r2SCAN+SOC predicts that the (10-10) surface of YAuIn (P-62m) (13.2 Å film) (remark: doubtful: it includes the strain energy of another functional's geometry) has a surface energy of 1.38 J/m².
HSE06 gives L12 TaCo3 (Pm-3m) a density of states within about 0.4 eV of the Fermi level of 0.383 states/eV per atom.
r2SCAN predicts that the (101̄0) face of lithium lanthanum silver phosphide (LiLaAg₂P₂) (P3̄m1) (3.7 Å thick film) (remark: doubtful) has a work function of 3.88 eV.
mBEEF gives the (001) face of CN₂Ti₆ (P4₂/mnm) (13.7 Å thick film) (remark: doubtful: it includes the strain energy of another functional's geometry) a surface energy of 2.66 J/m².
PBEsol gives a (110) film of GdPtSi (about 7 Å thick, with Pd for the outermost Pt) a density of states within about 0.2 eV of the Fermi level of 0.716 states/eV per atom, a spin polarisation near the Fermi level of -3.86 % and a largest spin moment on one atom of 6.994 μB.
r2SCAN gives a substitutional Br impurity at the S site (Br_S) (site 2 of 2) in ordered CdS₀.₇₅Se₀.₂₅ (C2/m) (sublattice concentration 1/12) a lattice constant a of 13.01 Å, a lattice constant b of 3.922 Å, a lattice constant c of 6.784 Å, a mean distance from the doped site to its 6 nearest neighbours of 2.949 Å and a change in volume per atom of 1.649 %.
PBEsol gives AgAsIn₂Te₂ (I4̄m2) (remark: doubtful: it relaxed to a cell whose proportions differ from the given one's by over 8%) a volume of 31.4 Å³ per atom.
HSE06 predicts that a neutral Si vacancy in Ba3SiO (Pnma) (40-atom cell) has a computed widest gap near the Fermi level of 0.571 eV and a computed gap between filled and empty levels of 0.000 eV. Measurements on undoped Ba3SiO (orthorhombic inverse perovskite, Pnma) find a band gap of 0.62 eV (ceramic, 300 K, diffuse reflectance).
PBEsol predicts that a substitutional Pb impurity at the Ag site (Pb_Ag) (site 2 of 4) in intermetallic AgAl (Fmm2) (sublattice concentration 1/12) (remark: doubtful: it relaxed to a cell whose proportions differ from the given one's by over 8%) has a density of states within about 0.4 eV of the Fermi level of 0.371 states/eV per atom.
r2SCAN gives the (101) face of intermetallic Sc₃RhNi₂ (P4/mmm) (9.0 Å thick film) a surface energy of 1.95 J/m².
r2SCAN+D3(BJ) predicts that Zn2SnGeAs4 (I-4) has a hole mass (harmonic mean over directions) of 0.092 m_e.
r2SCAN predicts that a substitutional Pb impurity at the Sb site (Pb_Sb) (4-fold site) in ordered BaCu₂As₀.₅Sb₁.₅ (C222) (sublattice concentration 1/9) has a lattice constant a of 6.563 Å, a lattice constant b of 6.553 Å, a lattice constant c of 10.64 Å, a mean distance from the doped site to its 4 nearest neighbours of 2.720 Å and a change in volume per atom of 0.568 %.